VHf2TaC4(11-20) surface [R-3m, No. 166] (6.3 Å film) was studied in PBEsol, where its work function equals 3.7 eV.

Within HSE06, RhPdBi4(1 0 1) surface [P4/mmm, No. 123] (3.9 Å film) is found to have a work function of 4.3 eV.

Within r2SCAN, Fe2Al(1 1 0) surface [I4_1/amd, No. 141] (5.0 Å film) is found to have a work function of 4.1 eV.

MoMn2Al(1 1 0) surface [P4/mmm, No. 123] (4.2 Å film) was studied in r2SCAN (remark: doubtful), where its work function equals 4.6 eV.

Within PBEsol, K2Pd3Se4(1 1 0) surface [Fmmm, No. 69] (8.2 Å film) is found to have a work function of 4.6 eV.

PtNi3Si4(0 1 0) surface [P2_1/m, No. 11] (8.5 Å film) was studied in LDA, where its work function equals 4.8 eV.

Within optB88-vdW, AuSnAs(1 0 0) surface [C2, No. 5] (13.3 Å film) is found to have a work function of 5.0 eV.

SrRh2Ga2(1 0 0) surface [I4/mmm, No. 139] (6.5 Å film) was studied in SOGGA, where its work function equals 3.7 eV.

A (10-10) film of Sc3As2S (about 10 Å thick ({211} on the underlying cubic axes), with Er for the outermost Sc) was studied in PBEsol, where its work function equals 3.6 eV.

The (100) surface of CaRhGa3 [I4mm] (8.4 Å film) was studied in r2SCAN+rVV10, where its work function equals 3.7 eV.

MgScAu2(1 1 0) surface [Fm-3m, No. 225] (14.0 Å film) was studied in PBEsol, where its work function equals 3.9 eV.

Au(3 1 1) surface [Im-3m, No. 229] (6.4 Å film) was studied in HSE06, where its work function equals 5.1 eV. Experiment gives Au (fcc, Fm-3m) a work function of 5.13 eV (UPS).

Within HSE06, Fe4Co3(0001) surface [R-3m, No. 166] (11.3 Å film) is found to have a work function of 3.9 eV.

Within HISS, MgCu2Zn4(10-11) surface [R-3m, No. 166] (10.8 Å film) (remark: doubtful: the cells may differ in a second way, such as a distortion that only some of them made, so their differences needn't come from the stated change) is found to have a work function of 4.2 eV.

Within PBEsol, Nb4VSn2(10-11) surface [R-3m, No. 166] (8.0 Å film) is found to have a work function of 3.8 eV.

VMoRu(0 0 1) surface [P4/nmm, No. 129] (9.2 Å film) was studied in r2SCAN+SOC, where its work function equals 4.0 eV.

LaIrPtSi2(1 0 0) surface [P4/nmm, No. 129] (8.4 Å film) was studied in PBEsol, where its work function equals 4.2 eV.

Within HSE06, the (110) surface of Sc2RuPd [P4/mmm] (9.1 Å film) is found to have a work function of 3.9 eV.

Within PBEsol, TaMo(1 1 0) surface [P4mm, No. 99] (4.5 Å film) is found to have a work function of 4.6 eV.

Within HISS, Y2FeCo3(10-10) surface [P6_3/mmc, No. 194] (13.2 Å film) (remark: doubtful: the cells may be in different spin or electronic states, so their differences needn't come from the stated change) is found to have a work function of 2.7 eV.

Within r2SCAN+rVV10, Sc5Fe(1 0 0) surface [C2/m, No. 12] (15.3 Å film) is found to have a work function of 3.2 eV.

Within HSE06, Ti3Ru(1 1 0) surface [P4/mmm, No. 123] (8.6 Å film) is found to have a work function of 4.1 eV.

A (110) film of YScIrZn (about 10 Å thick) was studied in WC, where its work function equals 3.4 eV.

Within r2SCAN+rVV10+SOC, TaW5Mo4(1 1 0) surface [P4/mmm, No. 123] (8.9 Å film) is found to have a work function of 4.9 eV.

Fe3Pt(1 0 0) surface [I4/mmm, No. 139] (5.5 Å film) was studied in r2SCAN, where its work function equals 4.5 eV.

Within r2SCAN, the (11-20) surface of Mg2NiSi [P63/mmc] (6.1 Å film) is found to have a work function of 4.0 eV.

Within r2SCAN, Ti2MoGe2Si4(0 0 1) surface [C222, No. 21] (19.6 Å film) is found to have a work function of 3.7 eV.

The (110) surface of Y4Ag3Zn [P4/mmm] (7.5 Å film) was studied in r2SCAN, where its work function equals 3.4 eV.

Within HSE12+SOC, Sc4InGeC2(11-20) surface [P-6m2, No. 187] (8.2 Å film) is found to have a work function of 3.0 eV.

Within HSE06, Nb4C2SiGe(11-20) surface [P-6m2, No. 187] (6.4 Å film) is found to have a work function of 4.0 eV.

CoPt3(1 1 0) surface [Pmmm, No. 47] (4.4 Å film) was studied in vdW-DF, where its work function equals 5.3 eV.

Within HSE06, the (100) surface of BaPt4Si4 [I4/m] (16.9 Å film) is found to have a work function of 4.1 eV.